Calculated properties

compound	space group	case	theory	remark	result	experiment
CSiW2	Pmm2	-	SCAN	-	enthalpy of formation 0.21 eV per atom	-
SrBi2O6 (strontium bismuth oxide)	P-31m	-	r2SCAN	-	mean atomic volume 16.1 Å^3/atom	volume = 15.77 Å³/atom (diffraction)
GaAs (gallium(III) arsenide)	-	-1.5% biaxial strain in the (111) plane	PBEsol	-	mean atomic volume 22.5 Å^3/atom	unstrained GaAs (F-43m): volume = 22.59 Å³/atom (diffraction)
wurtzite zinc telluride	P6_3mc	-	optB86b-vdW	-	enthalpy of formation -0.41 eV per atom	ZnTe (zincblende, F-43m): formation enthalpy = -119.2 kJ/mol, or -0.6177 eV/atom (298 K)
RuNiSi2 (ruthenium nickel silicide)	P4/mmm	-	PBEsol	-	mean atomic volume 11.7 Å^3/atom	-
Nb2C (niobium subcarbide)	P-3m1	-	r2SCAN	-	intrinsic resistivity at 300 K 22.9 uOhm cm	Nb2C (hcp, P63/mmc): resistivity = 65 μΩ cm (298 K)
MoSb (molybdenum antimonide)	P-6m2	-	PET-OMAD-S (machine-learned potential)	-	Hill-averaged shear modulus G_H 73.75 GPa; E_VRH 189.9 GPa; elastic stiffness c11 191.9 GPa; elastic stiffness c12 88.31 GPa; elastic stiffness c13 147.6 GPa; elastic stiffness c33 276.5 GPa	-
BGaInP3	Imm2	-	PBEsol	-	Hill-averaged shear modulus G_H 52.48 GPa; E_VRH 132.9 GPa; Poisson's ratio (Voigt–Reuss–Hill average) 0.266; calculated Vickers hardness (empirical relation) 7.925 GPa; isotropic aggregate V_P 6.174 km/s	-
w-boron nitride	P6_3mc	-	PET-OMAD-S (machine-learned potential)	-	mean atomic volume 5.9 Å^3/atom	BN (F-43m): volume = 5.91 Å³/atom (diffraction)
LaZn3	Pm-3m	-	LDA	doubtful	mean carrier speed at the Fermi energy 3.225 10⁵ m/s	-
YPS4	I-4	-	r2SCAN	-	CBM effective mass 1.36 m0	-
LaGe2 (lanthanum digermanide)	P6/mmm	-	PBEsol	-	ρ 6.776 g cm⁻³; mean nearest-neighbour distance 2.786 angstrom; a-axis length 4.395 angstrom; unit-cell edge length c 4.162 angstrom; average Ge-site bond length (3 nearest neighbors) 2.538 angstrom	LaGe2 (α-ThSi2 type, I41/amd): density = 7.059 g/cm³ (pycnometric)
B3 beryllium telluride	-	+1% uniaxial strain along [111]	PBEsol	-	orientationally averaged effective hole mass (harmonic average) 0.278 m0; Hill-averaged shear modulus G_H 40.97 GPa; E_VRH 99.95 GPa; strain energy 0.711 meV atom⁻¹; tension-positive uniaxial stress 1.184 GPa	-
Pb4TeS3	Pm-3m	-	PBEsol	-	Hill-averaged shear modulus G_H 30.08 GPa; E_VRH 76.54 GPa; Poisson's ratio (Voigt–Reuss–Hill average) 0.272; isotropic aggregate V_P 3.492 km/s; polycrystalline transverse sound velocity 1.953 km/s; Debye temperature Θ_D from the average sound velocity 213.9 K	-
ordered In0.5Ga0.5N	R3m	+3.6% uniaxial strain along [0001]	LDA	doubtful: the gap is so narrow that the bands may be crossed or inverted	calculated smallest direct gap 0.039 eV	In0.5Ga0.5N (alloy, wurtzite, P63mc): band gap = 1.75 eV (film, 295 K, optical absorption)
1T-palladium ditelluride	-	-	PBE	-	mean atomic volume 25.4 Å^3/atom	volume = 23.90 Å³/atom (113 K, diffraction)
C11b HfPd2	-	-	PET-OMAD-S (machine-learned potential)	without LO-TO splitting	highest-frequency Γ mode without LO–TO splitting 188 cm^-1	-
TiWC	P3m1	-	PBEsol	-	lowest zone-centre optic mode frequency (negative when imaginary) 186.2 cm^-1	-
diamond cubic Si	Fd-3m	-	LDA	-	calculated band gap E_g 0.48 eV	band gap = 1.1 eV (bulk)
TaN	P-62m	-	PBE	-	near-Fermi-level density of states (DOS, window half-width ≈ 0.2 eV) 0.095 states/eV per atom	-
LaIr3B2 (lanthanum iridium boride)	P6/mmm	-	r2SCAN	-	near-Fermi-level density of states (DOS, window half-width ≈ 0.2 eV) 0.334 states/eV per atom	-
Mg2FeBr6 (magnesium iron bromide)	Fm-3m	-	LDA	-	near-Fermi-level density of states (DOS, window half-width ≈ 0.2 eV) 0.818 states/eV per atom; DOS spin polarization near E_F -24.64 %; maximum site-projected spin moment 3.248 Bohr magnetons	-
ScInN2	R-3m	-	PBE	-	CBM effective mass 0.42 m0	-
B2NAs	P-4m2	+1.5% uniaxial strain along [110]	GFN1-xTB (tight binding)	-	strain energy 2.209 meV atom⁻¹; tension-positive uniaxial stress 4.955 GPa	-